Computed values

According to DFT (r2SCAN), BaZnAl2Si (I4mm) has a ρ_calc of 4.39 g/cm3, a cohesive energy of the solid of 3.40 eV per atom and an electronic DOS g(EF) of 0.272 per eV per atom.
According to hybrid DFT (HSE06), selenium disulphide (P-3m1, #164) has a theoretical E_gap of 1.0 eV.
According to DFT (PBEsol), Ca2MgCd3 (P63/mmc) has a ΔEf of -0.3 eV per atom.
Experiment gives CsRb2SiF7 (P4/mbm) a volume of 17.59 Å³/atom (diffraction). According to DFT (r2SCAN), CsRb2SiF7 (P4/mbm, #127) has a mean atomic volume of 17 Å³ per atom.